When PdCu2 (space group C2/m) (at 16 GPa) is calculated with PBEsol, the electronic DOS in a window of about ±0.2 eV centered on the Fermi energy is 0.335 states/eV per atom.

We ran r2SCAN-L on monoclinic PdGeSe₄ (space group P2/m) ((100) biaxial strain, ε = +1%) and found that its electronic DOS in a window of about ±0.2 eV centered on the Fermi energy is 0.167 states/eV per atom.

We ran PBEsol on rhombohedral RuZrVN₂ (space group R3m) and found that its electronic DOS in a window of about ±0.2 eV centered on the Fermi energy is 0.802 states/eV per atom, its spin polarization near EF is 0.43 % and its maximum local spin moment is 0.117 μ_B.

We ran LDA on tetragonal Ir₇Al (space group I4/mmm) and found that its electronic DOS in a window of about ±0.2 eV centered on the Fermi energy is 0.774 states/eV per atom.

When AgCu2Al (space group Pm) (-1.2% uniaxial strain along [010]) is calculated with r2SCAN, the electronic DOS in a window of about ±0.2 eV centered on the Fermi energy is 0.264 states/eV per atom and the uniaxial stress (+ tensile, − compressive) is -1.207 GPa.

We ran PBEsol on Cr8Sn (space group I4/mmm) (on the lattice of Fe8Sn) and found that its electronic DOS in a window of about ±0.2 eV centered on the Fermi energy is 1.402 states/eV per atom.

We ran PBEsol on rhombohedral CaRuPb₂O₆ (space group R3̄) (+4.5% [11̄00] uniaxial strain) and found that its electronic DOS in a window of about ±0.2 eV centered on the Fermi energy is 0.383 states/eV per atom, its spin polarization near EF is 30.69 %, its maximum local spin moment is 0.853 μ_B, its E(ε) − E(0) is 8.519 meV atom⁻¹ and its uniaxial stress (+ tensile, − compressive) is 4.243 GPa.

When CoPt (space group P-3m1) is calculated with PBEsol+SOC, the electronic DOS in a window of about ±0.2 eV centered on the Fermi energy is 0.744 states/eV per atom, the maximum local spin moment is 1.829 μ_B and the largest magnitude of the atomic orbital moment μL is 0.082 μ_B. As measured, CoPt (CuAuI type, P4/mmm) has an ordered moment of 1.6 μB (for Co, ordered).

We ran vdW-DF on NbZnCd2In3 (space group C2/m) and found that its electronic DOS in a window of about ±0.2 eV centered on the Fermi energy is 0.279 states/eV per atom.

We ran PBEsol on rhombohedral AgSbSe₂ (space group R3̄m) and found that its electronic DOS in a window of about ±0.2 eV centered on the Fermi energy is 0.147 states/eV per atom, its G_VRH is 22.35 GPa, its Hill Young's modulus EH is 60.68 GPa, its c11 is 110.4 GPa, its c12 is 55.79 GPa and its c13 is 58.89 GPa.

We ran TASK on tetragonal Mn₃Al₄ (space group I4/mmm) and found that its electronic DOS in a window of about ±0.2 eV centered on the Fermi energy is 0.391 states/eV per atom, its spin polarization near EF is -44.04 % and its maximum local spin moment is 3.616 μ_B.

When tetragonal TiHfCN (space group P4/mmm) is calculated with r2SCAN, the electronic DOS in a window of about ±0.2 eV centered on the Fermi energy is 0.275 states/eV per atom and the Fermi velocity averaged over the Fermi surface is 7.152 10⁵ m/s.

When tetragonal Au₂InBi (space group P4/mmm) (-2.25% [100] uniaxial strain) is calculated with HSE06 (remark: doubtful: the k-mesh, or the interpolation on it, may be too coarse), the electronic DOS in a window of about ±0.2 eV centered on the Fermi energy is 0.416 states/eV per atom, the Fermi velocity averaged over the Fermi surface is 9.702 10⁵ m/s, the E(ε) − E(0) is -2.341 meV atom⁻¹ and the uniaxial stress (+ tensile, − compressive) is 0.998 GPa.

We ran PBEsol on cubic Pd₃Sn (space group Fm3̄m) and found that its electronic DOS in a window of about ±0.2 eV centered on the Fermi energy is 0.422 states/eV per atom and its Fermi velocity averaged over the Fermi surface is 8.282 10⁵ m/s.

When monoclinic BaAg₂GeSe₃S (space group Cm) ((010)-plane biaxial strain: +1.5%, cell clamped out of plane) is calculated with PBEsol, the electronic DOS in a window of about ±0.2 eV centered on the Fermi energy is 0.012 states/eV per atom, the E(ε) − E(0) is 3.362 meV atom⁻¹ and the average in-plane normal stress (+ tensile, − compressive) is 1.457 GPa.

We ran TASK on monoclinic Pd₄Co₃Sn₂ (space group C2/m) and found that its electronic DOS in a window of about ±0.2 eV centered on the Fermi energy is 0.645 states/eV per atom, its spin polarization near EF is -60.78 % and its maximum local spin moment is 2.028 μ_B.

When tetragonal FeIr₄In₃ (space group P4/mmm) ((001) biaxial strain, ε = +1.2%) is calculated with GAM (remark: doubtful: it relaxed to a cell whose proportions differ from the given one's by over 8%), the electronic DOS in a window of about ±0.2 eV centered on the Fermi energy is 0.802 states/eV per atom, the spin polarization near EF is -39.06 %, the maximum local spin moment is 3.419 μ_B, the E(ε) − E(0) is 1.687 meV atom⁻¹ and the average in-plane normal stress (+ tensile, − compressive) is 0.480 GPa.

We ran PBEsol on orthorhombic Ca₃ScNSb₂ (space group Immm) and found that its electronic DOS in a window of about ±0.2 eV centered on the Fermi energy is 0.036 states/eV per atom.

We ran HSE06 on tetragonal Zr₂RuPt₃Si₄ (space group P4̄m2) (at a pressure of 10 GPa) and found that its electronic DOS in a window of about ±0.2 eV centered on the Fermi energy is 0.249 states/eV per atom.

When tetragonal ZrIr₂Pt (space group P4/mmm) is calculated with LAK, the electronic DOS in a window of about ±0.2 eV centered on the Fermi energy is 0.437 states/eV per atom and the Fermi velocity averaged over the Fermi surface is 5.919 10⁵ m/s.

When orthorhombic Ti₂PtAl₃ (space group Cmmm) is calculated with BLYP, the electronic DOS in a window of about ±0.2 eV centered on the Fermi energy is 0.679 states/eV per atom.

We ran rSCAN on tetragonal LaNiCuSi₂ (space group P4/nmm) ((001)-plane biaxial strain: +1.5%, cell clamped out of plane) and found that its electronic DOS in a window of about ±0.2 eV centered on the Fermi energy is 0.384 states/eV per atom.

We ran PBEsol on B2 TiAu (at a pressure of 5 GPa) and found that its electronic DOS in a window of about ±0.2 eV centered on the Fermi energy is 1.481 states/eV per atom, its Fermi velocity averaged over the Fermi surface is 2.827 10⁵ m/s, its spin polarization near EF is 20.27 % and its maximum local spin moment is 0.383 μ_B. As measured, TiAu (Pmma) has an ordered moment of 0.15 μB (for Ti, at 2 K, by neutron diffraction, on a polycrystal).

We ran WC on TaRh3 (space group P63/mmc) (on the lattice of TaCo3) and found that its electronic DOS in a window of about ±0.2 eV centered on the Fermi energy is 0.459 states/eV per atom.

When Ti4IrNi3 (space group R-3m) is calculated with r2SCAN+rVV10, the electronic DOS in a window of about ±0.2 eV centered on the Fermi energy is 1.143 states/eV per atom.

We ran PBEsol on cubic ZnPd₂Ag (space group Fm3̄m) (fixed MgPd₂Ag cell) and found that its electronic DOS in a window of about ±0.2 eV centered on the Fermi energy is 0.208 states/eV per atom and its Fermi velocity averaged over the Fermi surface is 8.806 10⁵ m/s.

When RhAu (space group I41/amd) (on the lattice of RhNi) is calculated with r2SCAN, the electronic DOS in a window of about ±0.2 eV centered on the Fermi energy is 1.310 states/eV per atom and the Fermi velocity averaged over the Fermi surface is 3.293 10⁵ m/s.

When Cu3SbTe4 (space group I-42m) (+3% biaxial strain in the (001) plane) is calculated with optB88-vdW, the electronic DOS in a window of about ±0.2 eV centered on the Fermi energy is 0.390 states/eV per atom.

We ran LDA on rhombohedral GeSi₆C₃ (space group R3m) and found that its electronic DOS in a window of about ±0.2 eV centered on the Fermi energy is 0.214 states/eV per atom.

When orthorhombic HfIrAg (space group Cmcm) is calculated with WC, the electronic DOS in a window of about ±0.2 eV centered on the Fermi energy is 0.412 states/eV per atom.

We ran HSE06 on cubic CuIn₄ (space group Im3̄m) and found that its electronic DOS in a window of about ±0.2 eV centered on the Fermi energy is 0.386 states/eV per atom.

We ran TM on orthorhombic Mg₄Sn₃ (space group Immm) (at a pressure of 0.5 GPa) and found that its electronic DOS in a window of about ±0.2 eV centered on the Fermi energy is 0.407 states/eV per atom.